1. NiAl(10-10) surface [R-3m, no. 166], slab thickness = 6.3 Å: PBE work function 4.32 eV; vs lab value: NiAl (CsCl structure (B2), Pm-3m): work function 4.81 eV ((110) face, photoemission low-energy cutoff)
2. Mo2S2SeTe [Cm], sheet, 1 layer: LDA (remark: doubtful) electron effective mass 0.99 electron masses